DFT results

Formula & Symmetry & Case & expt. & Functional & Remark & Computed band gap [eV] \\
\hline
LaRhGa & P63/mmc & (11-20) surface, 6.5 Å film & - & SOGGA & - & 0.0 \\
(11$\bar{2}$0)-oriented Au$_{2}$In$_{2}$SnBi surface & R3m & slab thickness = 6.9 Å & - & HSEsol & - & 0.0 \\
(010)-oriented Ca$_{2}$PF surface & Pmmn & slab thickness = 10.6 Å & - & PBEsol & doubtful: the gap is so narrow that the bands may be crossed or inverted & 0.0 \\
TiNiCu$_{2}$ & - & slab cut parallel to the (010) plane, film thickness ~8 Å, plane indexed on the ordered lattice, Co replacing the outermost Cu atoms & - & PBEsol & - & 0.0 \\
Hf$_{3}$Rh$_{2}$PdAl$_{3}$ & P$\bar{6}$2m & - & - & HSE06 & - & 0.0 \\
TaW & Fd-3m & (110) surface, 9.1 Å film & - & HSE06 & - & 0.0 \\
(10$\bar{1}$0)-oriented Cs$_{3}$F$_{2}$Cl surface & P$\bar{3}$m1 & slab thickness = 11.4 Å & - & HSE06 & - & 5.4 \\
Mn$_{2}$AlSi & - & slab cut parallel to the (100) plane, ca. 8 Å thick, in the ordered crystal's own setting & - & HSE06 & - & 0.0 \\
Y2CF2 & P-3m1 & (11-20) surface, 5.4 Å film & - & PBEsol & - & 0.5 \\
(100)-oriented LaNiRuGe$_{2}$ surface & I$\bar{4}$m2 & slab thickness = 8.1 Å & - & HSE06 & - & 0.0 \\
ordered In$_{0.8}$Ga$_{0.2}$As & I4/m & - & In0.8Ga0.2As (alloy, zinc blende, F-43m): band gap = 0.51 eV (film, 300 K, photoluminescence) & HSE06 & - & 0.0 \\
TbAg2Si2 & I4/mmm & - & - & r²SCAN & - & 0.0 \\
(100)-oriented Pd$_{7}$In surface & I4/mmm & slab thickness = 7.8 Å & - & HSE06 & - & 0.0 \\
Sb2AsS2 & C2/m & sheet, 1 layer & - & HSE06+D3 & - & 1.6 \\
NbCoCuIn & F$\bar{4}$3m & - & - & HSE06 & - & 0.3 \\
(100)-oriented RuFeSi surface & Cmcm & slab thickness = 5.7 Å & - & rVV10+SOC & - & 0.0 \\
Cs$_{3}$Ag$_{3}$As$_{2}$ & R$\bar{3}$m & - & - & HSE06 & - & 2.1 \\
LiScF4 & I41/a & (001) surface, 10.0 Å film & - & HSE06 & - & 8.5 \\
Ti$_{5}$WRu$_{6}$ & Immm & - & - & r²SCAN & - & 0.0 \\
GaAl3PSb3 & R3m & (11-20) surface, 10.6 Å film & - & HSE03+SOC & - & 0.9 \\
BiInSb$_{2}$Se$_{6}$ & Cm & isolated sheet, 2-layer-thick film & - & HSE06+D3 & - & 1.0 \\
IrCo & R-3m & (10-11) surface, 6.8 Å film & - & HSE06 & - & 0.0 \\
WCo$_{3}$ & Pmmn & - & - & r²SCAN & - & 0.0 \\
CaPdAgZn & R3m & - & - & PBEsol & - & 0.0 \\
(110)-oriented CaRhN surface & P4/mmm & slab thickness = 5.0 Å & - & PBEsol+DMFT & - & 0.0 \\
IrRhAu$_{4}$Zn$_{10}$ & Cmmm & - & - & PBEsol+DMFT & - & 0.0 \\
(110)-oriented VWGeSi$_{3}$ surface & P4mm & slab thickness = 9.0 Å & - & LDA & - & 0.0 \\
(0001)-oriented MnNi$_{3}$ surface & P6$_{3}$/mmc & slab thickness = 6.1 Å & bulk MnNi3 (ordered fcc, Pm-3m): band gap = 0 eV (metallic, no gap) & r²SCAN+rVV10 & - & 0.0 \\
iron disilicide (FeSi$_{2}$) & P4$_{2}$/mnm & - & FeSi2 (β, Cmce): band gap = 0.87 eV (pseudo-direct, approximate) & HSE06 & - & 1.0 \\
BaSr$_{3}$Ni$_{2}$H$_{8}$ & Amm2 & - & - & LDA & - & 0.3 \\
W2O3I2Br2 & P1 & - & - & HSE06 & - & 0.0 \\
PdPtSe$_{2}$O$_{6}$ & P$\bar{1}$ & - & - & r²SCAN+rVV10 & - & 1.3 \\